CaAu<sub>2</sub>In in Cmcm, nonmagnetic calculation by PBE -> calculated bandgap 0.00 eV
CrTiF6 in P4/mmm by r2SCAN+U (remark: the magnetic order is undecided) -> magnetization M 0.50 μB/atom
α-MoSi<sub>2</sub>, compare: mixture by PBEsol -> PBEsol equilibrium volume 13.27 Å³ per atom, PBEsol formation enthalpy ΔH<sub>f</sub> at 0 K -0.604 eV/atom [measured: volume = 13.42 Å³/atom (diffraction), formation enthalpy = -132 kJ/mol (298 K, Knudsen effusion)]
Na3CuF4 in Cm by HSE06 -> calculated bandgap 3.15 eV